{"formula": "cubic KOsO₃", "xc": "r2SCAN meta-GGA", "cell parameter a [Å]": 3.882, "calculated density [g cm⁻³]": 7.870, "average nearest-neighbor distance [Å]": 2.102, "experiment": "a = 3.896 Å (300 K, synchrotron single-crystal X-ray diffraction)"}
{"formula": "CsNa₂As", "sg": "R3̄m, No. 166", "xc": "DFT (PBEsol)", "cell parameter a [Å]": 5.040, "c-axis lattice parameter [Å]": 18.21, "calculated density [g cm⁻³]": 3.156, "average nearest-neighbor distance [Å]": 3.127}
{"formula": "Cu₃AsTe₄", "sg": "Pmn2₁, No. 31", "case": "ε_biax = +1.5% in the (001) plane", "xc": "r2SCAN meta-GGA", "cell parameter a [Å]": 8.547, "lattice constant b [Å]": 7.339, "c-axis lattice parameter [Å]": 6.883, "calculated density [g cm⁻³]": 5.969, "average nearest-neighbor distance [Å]": 2.572, "shortest Te–X distance (X in the first shell) [Å]": 2.549}
{"formula": "VAu₂", "sg": "C2/m, No. 12", "xc": "r2SCAN meta-GGA", "cell parameter a [Å]": 4.834, "lattice constant b [Å]": 8.477, "calculated density [g cm⁻³]": 15.27, "average nearest-neighbor distance [Å]": 2.593, "conventional unit cell angle β [°]": 104.3}
{"formula": "MgCdTe2", "sg": "Amm2", "xc": "HSE06 hybrid DFT", "cell parameter a [Å]": 4.656, "lattice constant b [Å]": 9.319, "c-axis lattice parameter [Å]": 12.99, "calculated density [g cm⁻³]": 4.618, "average nearest-neighbor distance [Å]": 2.814}
{"formula": "CrPd₂Ag", "sg": "P4/mmm, No. 123", "case": "at 8 GPa", "xc": "DFT (PBEsol)", "cell parameter a [Å]": 3.917, "c-axis lattice parameter [Å]": 3.689, "calculated density [g cm⁻³]": 10.94, "average nearest-neighbor distance [Å]": 2.690, "shortest Pd–X distance (X in the first shell) [Å]": 2.690, "maximum first-shell Pd–neighbour separation r_max [Å]": 2.770}
{"formula": "LaPd₂SbAs", "sg": "P4/nmm, No. 129", "xc": "r2SCAN meta-GGA", "cell parameter a [Å]": 4.601, "c-axis lattice parameter [Å]": 10.09, "calculated density [g cm⁻³]": 8.531, "average nearest-neighbor distance [Å]": 2.735}
{"formula": "Ta₄V₆GeSi", "sg": "P3̄m1, No. 164", "xc": "r2SCAN meta-GGA", "cell parameter a [Å]": 4.946, "c-axis lattice parameter [Å]": 8.368, "calculated density [g cm⁻³]": 10.58, "average nearest-neighbor distance [Å]": 2.592}